DFT results

We ran DFT-PBE on AlAuNi in I-4m2 and found that its V/N is 17.1 A^3/atom.
We ran PBE+D3(BJ) on Hf2S2SeTe in Pm (under uniaxial strain of -1% in the [010] direction) and found that its energy relative to the unstrained structure is 0.813 meV atom⁻¹ and its stress along the uniaxial loading direction (positive for tension) is -0.982 GPa.
When rhombohedral NbKO3 in R3m (under uniaxial strain of +2% in the [0001] direction) is calculated with PET-MAD-S 1.6 (machine-learned potential), the V/N is 13.3 A^3/atom. In the lab, unstrained NbKO3 (P4mm) shows a volume of 12.98 Å³/atom (diffraction).
We ran DFT-PBE on HfSi2O6 in C2 and found that its CBM effective mass is 0.55 m_0.